Th4GeAsSe2 in P2/m; r²SCAN+rVV10; mean Bader charge (Th): 1.75 e; mean Bader charge (Ge): -2.00 e; mean Bader charge (As): -1.89 e; mean Bader charge (Se): -1.55 e
AlNbCl8 in Cmcm; r²SCAN+rVV10; theoretical least direct gap: 2.41 eV
GaSbCl6 in P2_1/c; r²SCAN+rVV10; bulk modulus: 11 GPa
Ra2LuTaO6 in Fm-3m; r2SCAN meta-GGA; formation energy: -3.42 eV per atom
CuInSn in C2/m; r2SCAN meta-GGA; volume: 21.1 Å³ per atom
TlHgCl3 in Pnma; HSE06 hybrid DFT; theoretical band gap: 3.45 eV [experiment: band gap = 2.74 eV (single crystal, 292 K, optical absorption edge)]
DyTeI in Pmmn; r²SCAN+rVV10; mean electron effective mass: 0.70 electron masses
SrHfO3 in Cmcm; r2SCAN meta-GGA; electrons per atom (filled shells, Hf 5d): 1.8; band centre from the valence band top (filled shells, Hf 5d): -2.74 eV; electrons per atom (filled shells, O 2p): 5.1; band centre from the valence band top (filled shells, O 2p): -1.68 eV
MgTiO3 in P-1; r²SCAN shifted to the HSE06 gap; onset of direct absorption at 1 per μm: 5.36 eV; theoretical onset above band gap: 0.11 eV; onset of direct absorption at 10 per μm: 5.53 eV; direct absorption at 589 nm: 0.00 per μm; efficiency of an ideal solar cell 0.5 μm thick by direct absorption: 0.0 %
Ba6Si2O in P21/c; r2SCAN meta-GGA; electrons outside the atoms per formula unit: 0.53
TiNb3Mo4 in Pmmm; r2SCAN meta-GGA; reflectance (450 nm): 56 %; reflectance (550 nm): 55 %; reflectance (633 nm): 58 %; reflectance (650 nm): 58 %
Ba2TaVO6 in I4/mmm; HSE06 hybrid DFT; theoretical band gap: 2.03 eV